Calculated properties

When η-AuSn₄ [No. 68] is calculated with r2SCAN, the average volume per atom is 25.5 Å³ per atom. When AuSn4 (Aea2) is measured, the volume is 24.84 Å³/atom (diffraction).

When Nb₇MoN₈ [No. 25] is calculated with r2SCAN, the average volume per atom is 10.6 Å³ per atom.

When cubic Hf3N4 [I-43d] (+2% biaxial strain in the (111) plane) is calculated with PBE (remark: doubtful), the E_strain is 8.700 meV/atom.

When MgPbO₃ [No. 148] (at p = 5 GPa) is calculated with PBEsol+SOC (remark: doubtful: it includes the strain energy of another functional's geometry), the enthalpy relative to the R3c phase is 20.31 meV/atom.

When ZrP2S6 [Fdd2] (-2.4% biaxial strain in the (100) plane) is calculated with PBE, the orientationally averaged effective hole mass (harmonic average) is 1.536 m₀.

We ran PBE on a sheet of IrRuCl6 (+1% uniaxial strain along a shortest lattice vector) and found that its E_vac − E_F is 5.89 eV.

We ran MS2 on a 2D slab of FeBiSbTe₄ (remark: doubtful) and found that its E_vac − E_F is 4.59 eV.

We ran PBE+D3(BJ) on Sn2TaSe3Te3 [P3m1] and found that its average volume per atom is 26.1 Å³ per atom.

We ran PBE on ScSi2NbO8 [I-4m2] and found that its average volume per atom is 10.7 Å³ per atom.

We ran PBEsol on Mg₂SSe [No. 115] (remark: without LO-TO splitting) and found that its highest-frequency Γ mode without LO–TO splitting is 326 cm⁻¹.

We ran PBEsol on Ba₃MgNb₂O₉ [No. 164] (-1.2% [0001] uniaxial strain) and found that its average volume per atom is 13.4 Å³ per atom. Experiment gives unstrained Ba3MgNb2O9 (P-3m1) a volume of 13.64 Å³/atom (diffraction).

When LiCaGaAs2 [P3m1] is calculated with PBEsol, the incompressibility is 51 GPa.

We ran PBE on Li₂InPb [No. 225] (biaxially strained by +2% in the (001) plane) (remark: doubtful: the k-mesh, or the interpolation on it, may be too coarse) and found that its N(E) within ~0.2 eV of E_F is 0.375 states/eV per atom and its average Fermi velocity is 10.64 10⁵ m/s.

We ran r2SCAN on Fe₃Si [No. 221] (fixed Fe₃Ge cell) and found that its lowest zone-center optical phonon frequency (negative if imaginary) is 208.5 cm⁻¹.

We ran RPBE on Co₂VSi [No. 225] (fixed Co₂FeSi cell) and found that its net spin moment is 0.74 μ_B/atom.

When BaLaMn₂Sb₄ [No. 107] is calculated with SevenNet-0 (machine-learned potential), the enthalpy of formation is -0.54 eV atom⁻¹.

We ran PBE on ZrNiSi₂ [No. 31] and found that its N(E) within ~0.2 eV of E_F is 0.292 states/eV per atom.

When Ag₂I₃ [No. 167] (at p = 1.5 GPa) is calculated with r2SCAN, the a-axis lattice constant is 7.302 Å, the lattice parameter c is 20.12 Å, the theoretical density is 6.398 g/cm3, the ⟨d_NN⟩ is 2.934 Å, the shortest Ag–neighbor distance in the first coordination shell is 2.934 Å and the maximum first-shell bond length around silver is 2.963 Å.

When ZrS2 [I-42d] is calculated with PBEsol, the Voigt–Reuss–Hill shear modulus is 4.89 GPa, the polycrystalline Young's modulus (Hill) is 12.21 GPa, the second-order elastic constant C11 is 12.84 GPa, the second-order elastic constant C12 is 1.06 GPa and the second-order elastic constant C13 is 9.95 GPa.

We ran SevenNet-l3i5 (machine-learned potential) on InLiO [No. 123] and found that its average volume per atom is 13.5 Å³ per atom.

We ran PBE on HfWO₅ [No. 6] (biaxially strained by +0.75% in the (100) plane) and found that its maximum first-shell bond length around oxygen is 2.164 Å and its out-of-plane strain ε_⊥ for the (100) orientation is -0.462 %.

When Li₂La₂Si₃O₁₀ [No. 139] is calculated with r2SCAN, the orientationally averaged effective hole mass (harmonic average) is 1.272 m₀.

We ran PBE on Na₂BiSbO₆ [No. 146] (biaxially strained by +2% in the (0001) plane) (remark: doubtful) and found that its orientationally averaged effective hole mass (harmonic average) is 5.464 m₀ and its E_strain is 7.570 meV/atom.

When EuPd2Ge2 [P4/nmm] (+1.5% biaxial strain in the (110) plane) is calculated with PET-OMat-S (machine-learned potential), the E_strain is 2.648 meV/atom and the average in-plane stress (tensile positive) is 1.454 GPa.